Simulation summary

trigonal ordered Sn0.375Si0.125Ge0.5 (space group P3m1), neutral tin-on-silicon antisite (Sn_{Si}), relative to the pure elements, supercell of 32 atoms
functional: GGA-PBE
defect formation energy: 0.13 eV

PbSn3O4 (space group Pmm2)
functional: PBE+D3(BJ)
volume: 18.2 Å³ per atom

LaLu5ScAlO12 (space group Cm)
functional: HSE
remark: doubtful: it includes the strain energy of another functional's geometry
energy of mixing from LaLu5Al2O12 and LaLu5Sc2O12 in the Cm structure: 24.66 meV/atom

GdInN2 (space group R-3m), neutral In vacancy, 28-atom cell
functional: GGA-PBE
mean outward shift of the defect site's first shell of neighbours: 0.188 Å
largest shift of a host atom: 0.190 Å

monoclinic ordered Hf0.5Zr0.5Se2 (space group C2/m), 2D sheet, 1L nanosheet
functional: PBE0@PBE
theoretical smallest direct gap: 1.910 eV

monoclinic Fe3Ni2 (space group C2/m)
functional: GGA-PBEsol
lattice constant a: 11.48 Å
lattice constant b: 3.973 Å
lattice constant c: 2.420 Å
density: 8.686 g/cm³
mean distance to the nearest neighbour: 2.399 Å
β of the conventional cell: 99.39 °

orthorhombic MoSi2C3 (010) (space group Imm2), slab thickness = 19.2 Å
functional: GGA-PBE
density of states within about 0.2 eV of the Fermi level: 0.403 states/eV per atom

cubic ordered CsI0.75Br0.25 (space group Im-3m), neutral oxygen interstitial (O_{i}), relative to the pure elements, supercell of 32 atoms
functional: PBE+D3
remark: doubtful: it includes the strain energy of another functional's geometry
defect formation energy: 0.27 eV

IrSbS (space group Pmn21), (100) surface, 7.7 Å film
functional: GGA-PBE
remark: doubtful: the gap is so narrow that the bands may be crossed or inverted
theoretical smallest direct gap: 0.104 eV

rhombohedral InGaNSb (11-20) (space group R3m), slab thickness = 3.9 Å
functional: GGA-PBEsol
mean distance to the nearest neighbour: 2.094 Å
distance between the film's outermost nuclei: 3.163 Å
shortest distance between two atoms: 1.851 Å

tetragonal GeO2 (space group I41/amd)
functional: GGA-PBEsol
volume: 10.5 Å³ per atom
lab value: GeO2 (P42/mnm): volume 9.21 Å³/atom (diffraction)

tetragonal CoPdNi (110) (space group I4mm), slab thickness = 7.3 Å
functional: GGA-PBEsol
surface energy: 2.25 J/m²

trigonal In2AlP2As (11-20) (space group P3m1), slab thickness = 8.3 Å
functional: GGA-PBEsol
remark: doubtful: it includes the strain energy of another functional's geometry
surface energy: 0.70 J/m²

MgZnSe2 (space group P3m1)
functional: HSE06@PBE
theoretical smallest direct gap: 2.642 eV

Ag3Sb (space group Pmmn)
functional: GGA-PBE
density of states within about 0.2 eV of the Fermi level: 0.252 states/eV per atom

monoclinic Zn2GaAl2InO8 (space group C2/m)
functional: GGA-PBE
energy of mixing from Zn2GaAl3O8 and Zn2GaIn3O8 in the R-3m structure: 32.25 meV/atom